Computed values

r2SCAN run on B interstitial at the (101) twin boundary of C54-type TiSi2, one solute atom per 0.80 nm², with a the shortest axis and c the longest (remark: not checked against measurements) finished: minimum segregation energy over all sites, referenced to an interstitial site in bulk TiSi2 (negative = attractive) = 0.22 eV
LAK on r2SCAN geometries run on amorphous InGaZnO_x (In/Ga/Zn molar ratio 2/1/1), Zn atom (bonded to 4 O; to 5 O without the defect; 1.96 Å from the defect) at an O vacancy holding one H (charge +1; as H on metal; the missing O was bonded to 1 In, 1 Ga and 2 Zn; nearest metals In at 1.9 Å, Zn at 2.0 Å, Zn at 2.1 Å, Ga at 2.2 Å and Ga at 3.6 Å) (remark: such values missed their lab check; a learned potential made the glass) finished: zinc-67 quadrupolar coupling C_Q = 27.9 MHz
r2SCAN+rVV10 run on O-deficient, Er-doped monoclinic Hf0.5Zr0.5O2 (P21/c), 6.25% of cation sites holding Er and 1.56% of O sites empty for charge neutrality, stress-free, one quasi-random Hf15Zr15Er2O63 cell (remark: not checked against measurements) finished: pseudocubic short-axis length = 5.145 Å, intermediate pseudocubic lattice constant = 5.208 Å, longest pseudocubic lattice parameter = 5.307 Å
transition-state theory on r2SCAN+rVV10 run on clean W(110), HfI4 adsorbed on a full inhibitor layer of pyridine (bound by pyridine → C5H4N* + ½ H2; 4.7 per nm²), less one molecule per cell,, 1.48 nm² cell, gas at 10 Pa (remark: not checked against measurements; it binds more strongly between the inhibitors; with estimated vibrations) finished: log₁₀ of the equilibrium fractional surface coverage of the undissociated molecule at 250 °C, reactions excluded = -3.3
RPBE//rev-vdW-DF2 run on reaction 3 Mo(CO)6(g) + SiH4(g) → Mo3Si(s) + 18 CO(g) + 2 H2(g) (remark: this method missed its lab check, putting depositions too far uphill) finished: ΔEel for the reaction = 12.40 eV, thermodynamic driving force as ΔG of reaction at 200 °C, each gas at 1 bar = 0.63 eV, thermodynamic driving force as ΔG of reaction at 300 °C, each gas at 1 bar = -1.61 eV, thermodynamic driving force as ΔG of reaction at 400 °C, each gas at 1 bar = -3.82 eV
HSE06 on r2SCAN geometries run on amorphous InGaZnO_x (In/Ga/Zn molar ratio 4/1/1), O atom (neighbours Zn at 1.94 Å (which has 4 O), Zn at 1.95 Å (4 O), In at 2.10 Å (5 O), In at 2.38 Å (6 O); 2.38 Å from the defect) at interstitial H (charge 0; as H on metal; nearest metals Zn at 2.0 Å, In at 2.2 Å, Zn at 2.6 Å, In at 2.8 Å and In at 3.1 Å) (remark: a learned potential made the glass; the structure isn't a minimum in HSE06; this form is never the stable one in HSE06) finished: contact hyperfine parameter for O-17 = -15.4 MHz, principal value of A(¹⁷O) with the smallest magnitude = 2.7 MHz, principal value of A(¹⁷O) with the second-largest magnitude = 2.8 MHz, principal ¹⁷O HFCC (largest in magnitude) = -51.6 MHz
r2SCAN-D4//ωB97X-D3(BJ) run on gas-phase dissociative electron attachment e⁻ + Hf(OMe)4 → Hf(OMe)3⁻ + OCH3 (remark: not checked against measurements) finished: thermodynamic threshold (T = 0 K) = 4.63 eV
r2SCAN run on Al (space group Fm-3m), cleavage through a sheet of Zn on Al sites in the (111) plane, 3.63 Zn per nm² or 1 per 4 primitive cells of the plane, neutral cell, cut between atomic planes 2.30 Å apart (remark: this method missed its lab check) finished: relaxed ΔW_sep per Zn atom (bulk-to-surface E_seg, negative if embrittling) = -0.09 eV, relative change in relaxed W_sep vs. the pure crystal = -2.7 %
HSE06 run on Rh substitutional at the W site of freestanding single-layer 2H-WSe2 (remark: such values missed their lab check) finished: acceptor ionization energy (0/-1) = 1.34 eV, transition level ε(0/-1) measured down from the CBM = 0.73 eV, Fermi-level position of the 0/-1 charge-state transition, with the vacuum level as zero = -4.13 eV, transition level ε(-1/-2) measured from the VBM = 2.36 eV, transition level ε(-1/-2) measured down from the CBM = -0.28 eV, Fermi-level position of the -1/-2 charge-state transition, with the vacuum level as zero = -3.12 eV
r2SCAN with half a core hole run on amorphous InGaZnO4 (cooled at 270 K/ps), O atom (neighbours Ga at 1.83 Å (which has 4 O), Ga at 1.87 Å (4 O), In at 2.16 Å (5 O); 2.41 Å from the defect) at an O vacancy (charge +2; the missing O was bonded to 3 In and 1 Ga; nearest metals In at 2.2 Å, In at 2.3 Å, Ga at 2.3 Å, In at 2.7 Å and In at 3.4 Å), 1 eV broadening, energy scale calibrated to ZnO's measured peak (remark: not checked against measurements; a learned potential made the glass; the structure isn't a minimum in HSE06) finished: cross section at the 1st of 2 maxima in the O K-edge NEXAFS spectrum = 1.32 Mb, X-ray absorption cross-section σ at the 2nd of 2 O K-edge peaks = 0.46 Mb
HSE06 on r2SCAN+rVV10 geometries run on m-phase ZrO2 (P21/c) containing lanthanum at 3.12% and niobium at 3.12% of all cations, stress-free, one quasi-random Zr30LaNbO64 cell (remark: not checked against measurements) finished: highest occupied energy level vs. that of the polar Pca2_1 polymorph, aligned on the anions = -0.04 eV, conduction-band-minimum shift from the polar Pca21 phase's value, anion-aligned = -0.08 eV
HSE06 on r2SCAN+rVV10 geometries run on free-standing ZrO2 slab (parent phase: antipolar orthorhombic Pbca, orientation: (100), cation layers: 6), indexed on a 10.1 × 5.3 × 5.1 Å cell, with 1 NH3 taken up on each face per 27 Å² cell (remark: this method missed its lab check; sensitive to the arrangement of H; the k-mesh can miss a band edge) finished: mean bulk-based ionization potential (IP) of the top and bottom surfaces = 6.50 eV
r2SCAN run on Pnma Rh2Si(010) with one adsorbed C atom per cell, 80 Å² surface cell (remark: not checked against measurements; a wider cell would probably scatter more) finished: k∥-conserving fraction of electron reflection = 0.67, probability of electron reflection into another band = 0.52
transition-state theory on optB88-vdW//r2SCAN+rVV10 run on bare Mo(110), reaction Mo(NtBu)2(NMe2)2 → Mo(NtBu)2(NMe2)* + NMe2* (Mo(NtBu)2(NMe2)2 = bis(tert-butylimido)bis(dimethylamido)molybdenum) at a full inhibitor layer of trimethoxy(propyl)silane (bound by Si(nPr)(OMe)3 → SiC5H13O2* + CH2O* + ½ H2; 2.0 per nm²), 1.54 nm² cell, gas at 10 Pa (remark: not checked against measurements; a product has no bond to the surface, and might desorb; the inhibitors move aside, over an unknown barrier; the product can fall back, so it assumes a further step that takes 1 s; with estimated vibrations) finished: log10 of net reaction events per site per second at 150 °C, disregarding competing reactions = -25.8, log10 of net reaction events per site per second at 250 °C, disregarding competing reactions = -24.2, log10 of net reaction events per site per second at 350 °C, disregarding competing reactions = -23.4
r2SCAN run on metal-insulator-metal stack (amorphous HfO2, TaN(001) electrodes, O excess of 4.8 atoms/nm²), Hf atom (bonded to 5 O at 2.02 to 2.56 Å and 1 N at 2.29 Å; 2.6 Å into the amorphous HfO2 from the electrode's outer plane) in a stack (remark: one small model of the interface; the stack has a lower, rebuilt form) finished: q_Bader(Hf) in the ground state = 2.69 e, electron gain on the core-hole atom in bands within about 1 eV of the Fermi level = 0.45
rev-vdW-DF2 run on Rh 2-atom cluster on dimerized Si(100)-(2×1) carrying a single F on every dimer atom, lowest form found, including any reaction with the surface (remark: the same calculation in r2SCAN+rVV10 missed its lab check; an atom lies within the surface; it reacts with the surface, and a lower structure may well be missing) finished: Eb/n relative to isolated adatoms (positive = attractive) = 0.18 eV, energy per metal atom referenced to the bulk phase of the metal = 0.71 eV, E_bind per atom, free-atom reference (positive = stable) = 5.41 eV
ωB97M-V//r2SCAN+rVV10 run on amorphous SiO2 with 4.1 OH per 100 Å² of surface, reaction Ru(tmm)(CO)3 → Ru(tmm)(CO)2* + CO (Ru(tmm)(CO)3 = tricarbonyl(trimethylenemethane)ruthenium) at a full inhibitor layer of trimethoxy(phenyl)silane (bound by SiPh(OMe)3 + H* → SiC8H11O2* + CH4O; 2.1 per nm²), less one molecule per cell,, 1.45 nm² cell (remark: not checked against measurements; one patch of a glass that a learned potential made; the reference layer relaxed to a lower form; the slab has a lower form) finished: reaction energy before product desorption, relative to the separated reactants = 0.37 eV, reaction energy including product desorption, relative to the separated reactants = 0.50 eV
HSE06 run on regular Si-O bond near the interface of nitrided SiO2 on Si(001), 0.9 Å into the amorphous SiO2 from interface 1, total charge 0, reaction: among the atoms of Si-O + H2, a step that breaks H-H and forms Si-H and O-H (remark: one path at one site in one model; not checked against measurements) finished: energy of the initial state with respect to the neutral site plus free H2 = 0.04 eV, formation energy of the final state from the neutral site and gas-phase H2 = 2.33 eV
PBE0-D3(BJ)//ωB97X-D3(BJ) run on gas-phase reaction between MoO2Cl2 and SiF2 yielding the insertion product MoO2(SiClF2)Cl (remark: the same calculation in ωB97M-V missed its lab check on activation energies; a lower saddle may exist) finished: activation enthalpy ΔH‡ at 298 K for the singlet pathway from isolated reactants = -6.2 kJ mol⁻¹
r2SCAN+rVV10 run on metal–ferroelectric–metal stack (P4mm KNbO3 (001) film, RhAl (001) electrodes with Rh termination, short-circuited), 17 cation planes thick, ending in NbO2, CsCl-type RhAl strained to fit the film, abrupt single-domain model, planes counted from the interface that the polarization points away from (remark: not checked against measurements; the electrode is strained by up to 5.6%) finished: mean cation Bader charge q_Bader in cation plane 1 = 2.61 e, mean cation Bader charge q_Bader in cation plane 2 = 0.83 e, mean cation Bader charge q_Bader in cation plane 3 = 2.85 e, mean cation Bader charge q_Bader in cation plane 4 = 0.83 e, mean cation Bader charge q_Bader in cation plane 5 = 2.85 e, mean cation Bader charge q_Bader in cation plane 6 = 0.83 e
transition-state theory on rev-vdW-DF2//r2SCAN+rVV10 run on clean Ru(0001), reaction [C2H3O2]* + Hf(OtBu)4 → OtBu* + [C2H3O2]Hf(OtBu)3* (Hf(OtBu)4 = tetrakis(tert-butoxo)hafnium) at a full inhibitor layer of acetic acid (bound by AcOH → C2H3O2* + ½ H2; 7.6 per nm²), less one molecule per cell,, 1.57 nm² cell, gas at 10 Pa (remark: not checked against measurements; from a constrained structure, not a true saddle; its electronic state is in doubt; the final products' energy is unknown; with estimated vibrations) finished: log10 of net reaction events per site per second at 150 °C, disregarding competing reactions = -60.3, log10 of net reaction events per site per second at 250 °C, disregarding competing reactions = -49.8, log10 of net reaction events per site per second at 350 °C, disregarding competing reactions = -42.6
r2SCAN run on Rh on Ta's site in amorphous Ru50Ta50, mean over sites (remark: a learned potential made the glass) finished: QTAIM charge of Rh = -0.70 e, Bader volume of Rh = 17.2 Å^3, m_Rh = 0.0 μ_B, shortest Rh–X distance (X = any atom) = 2.55 Å
optB88-vdW//r2SCAN+rVV10 run on amorphous TiO2 with 4.1 OH per 100 Å² of surface, reaction [C6H6N]* + MoCl5 → Cl* + [C6H6N]MoCl4 at a full inhibitor layer of aniline (bound by aniline + OH* → C6H6N* + H2O; 2.7 per nm²), less one molecule per cell,, 1.46 nm² cell (remark: not checked against measurements; in the adsorbed product the ligand only bridges to the surface; one patch of a glass that a learned potential made) finished: reaction energy before product desorption, relative to the separated reactants = -1.81 eV
r2SCAN ΔSCF on r2SCAN+rVV10 geometries run on bare RuAl (110) substrate, surface Ru atom (bonded to H, 6 Al and 4 Ru, and to B of the adsorbate; 0.1 Å above the adsorbate-free surface's top heavy atom; one of 2 alike) beside intact adsorbed BH3, coverage 1.00 per nm² (remark: its lab check passed, but had no case like this; partly dissociated, with a bond stretched by over 18%) finished: EB(Ru 3d5/2) − EB(substrate Ru 3d5/2) = 0.39 eV, Ru 3d5/2 BE shift from the substrate line (initial-state part only) = 0.38 eV, Ru 3d5/2 core-level shift from the substrate line (final-state part only) = 0.01 eV
r2SCAN run on the (130) twin boundary in monoclinic HfO2 (remark: from thin grains and few k-points, so it can be tenths of an eV off; a lower structure may exist) finished: highest occupied state energy referenced to the bulk valence-band maximum = 0.18 eV, lowest empty level relative to the bulk CBM = 0.04 eV
LC-ωPBE-D3(BJ)/SMD//B3LYP-D4 run on Si–H bond cleavage in the silicon cluster model Si(SiH3)(OH)2-H by HF2⁻ in aqueous solution, 3 further explicit waters, etchant at 1 mol/L, associative path (remark: this method missed its lab check; the change with temperature is unreliable) finished: log10 of the Eyring rate constant per bond (s⁻¹) at 80 °C and 1 M etchant = 3.2
RPBE//rev-vdW-DF2 run on CH3CHCH2N(CH3)CH3(a) → CH3N(CH3)CH2CHCH2(a) + H(a) on the Al-terminated (001) face of θ-CuAl2 finished: ETS − EIS, with the adsorbed reactant as initial state = 1.57 eV
rev-vdW-DF2 run on NiBr2 (space group R-3m) (remark: open d shells are described poorly without a U; on a k-mesh that can miss the band edges) finished: theoretical Eg = 0.76 eV [lab value: band gap 3.5 eV (single crystal, 100 K, photoconductivity)]
optB88-vdW//r2SCAN+rVV10 run on amorphous Al2O3 with 7.2 OH per 100 Å² of surface, MoCl5 adsorbed on a full inhibitor layer of benzotriazole (bound by benzotriazole + OH* → C6H4N3* + H2O; 3.6 per nm²), 1.11 nm² cell (remark: not checked against measurements; includes a rearrangement of the surface; one patch of a glass that a learned potential made; the slab has a lower form) finished: E_ads of the molecule (negative = bound) = -0.74 eV
r2SCAN run on amorphous In-Ga-Zn oxide (In:Ga:Zn = 2:2:1), 12 non-hydroxyl O atoms (those within 4 Å of the defect) at interstitial H (charge -1; as a hydroxyl; nearest metals Ga at 2.4 Å, In at 2.6 Å, In at 2.7 Å, In at 3.2 Å and In at 3.2 Å) (remark: not checked against measurements; a learned potential made the glass; metals trap two of the electrons, and in HSE06 such forms are almost never as stable as charge +1; includes a lasting rearrangement of the glass; without the cell's charged background, about 0.2 eV higher per unit of positive charge) finished: mean O 1s ΔBE (initial state, same atoms, defective minus defect-free) = -0.04 eV
ωB97M-V//ωB97X-D3(BJ) run on gas-phase dissociation SnMeCl⁺ → SnMe⁺ + Cl (remark: not checked against measurements) finished: energy change on dissociation at 0 K = 2.17 eV
rev-vdW-DF2 run on Cl in place of one N atom 0.8 Å below the N-terminated ε-TaN(10-11) surface, Cl relaxes off the site (remark: metastable, as the impurity lies lower away from the site) finished: Cl height above the topmost atoms of the clean surface = 1.26 Å, off-center displacement of Cl = 2.18 Å, shortest d(Cl–Ta) = 2.45 Å, Bader net atomic charge Q(Cl) = -0.64 e, maximum atomic displacement d_max in the host = 0.17 Å